Calculated properties

crystal	symmetry	measured	method	result
Mg2ScSbO6	R-3	-	hybrid DFT (HSE06)	calculated smallest valence-to-conduction band separation at the same k-point 5.85 eV; bandgap calculated with spin–orbit coupling (SOC) 5.75 eV
RaTe	Fm-3m	-	hybrid DFT (HSE06)	calculated smallest valence-to-conduction band separation at the same k-point 2.80 eV; bandgap calculated with spin–orbit coupling (SOC) 2.24 eV
Cd₂GeTe₄	I-4	-	r²SCANh	calculated smallest valence-to-conduction band separation at the same k-point 1.42 eV; theoretical density 5.70 g/cc; energy above the convex hull of competing phases 10 meV/atom
LiPa2TaO8	P-42m	-	DFT (r2SCAN)	calculated smallest valence-to-conduction band separation at the same k-point 3.17 eV
MgSi₂₄As₂₈	C2/m	-	hybrid DFT (HSE06)	calculated smallest valence-to-conduction band separation at the same k-point 0.84 eV
Ga₃BN₄	Cm	-	hybrid DFT (HSE06)	calculated smallest valence-to-conduction band separation at the same k-point 3.67 eV
LaZnSbO	R-3m	-	hybrid DFT (HSE06)	calculated smallest valence-to-conduction band separation at the same k-point 0.97 eV; bandgap calculated with spin–orbit coupling (SOC) 0.64 eV; theoretical density 6.41 g/cc; energy above the convex hull of competing phases 81 meV/atom
AlWO₄	C2/m	-	DFT (r2SCAN)	calculated smallest valence-to-conduction band separation at the same k-point 1.44 eV
KBiSe2	R-3m	band gap 1.09 eV (powder, diffuse reflectance); KBiSe2 (alloy, Fm-3m): band gap 0.84 eV (diffuse reflectance)	hybrid DFT (HSE06)	calculated smallest valence-to-conduction band separation at the same k-point 2.10 eV; bandgap calculated with spin–orbit coupling (SOC) 1.18 eV
Li2Ba2SrCaSi2N6	Cc	-	hybrid DFT (HSE06)	calculated smallest valence-to-conduction band separation at the same k-point 2.74 eV
CuZnGeO4	P4122	-	hybrid DFT (HSE06)	calculated smallest valence-to-conduction band separation at the same k-point 3.47 eV; theoretical density 6.07 g/cc; energy above the convex hull of competing phases 24 meV/atom
Na3SbTe3	P213	-	hybrid DFT (HSE06)	calculated smallest valence-to-conduction band separation at the same k-point 2.12 eV
Cs₂MgSnS₄	C2	-	hybrid DFT (HSE06)	calculated smallest valence-to-conduction band separation at the same k-point 3.72 eV
Li₂ZnSnS₄	C2/m	Li2ZnSnS4 (Pc): band gap 2.87 eV (powder, diffuse reflectance)	r²SCAN+rVV10	calculated smallest valence-to-conduction band separation at the same k-point 1.68 eV
SrLaAlTiO₆	R3	-	hybrid DFT (HSE06)	calculated smallest valence-to-conduction band separation at the same k-point 4.76 eV; bandgap calculated with spin–orbit coupling (SOC) 4.70 eV; theoretical density 5.85 g/cc; energy above the convex hull of competing phases 10 meV/atom
LiRuO2	C2/m	-	DFT (r2SCAN)	calculated smallest valence-to-conduction band separation at the same k-point 0.82 eV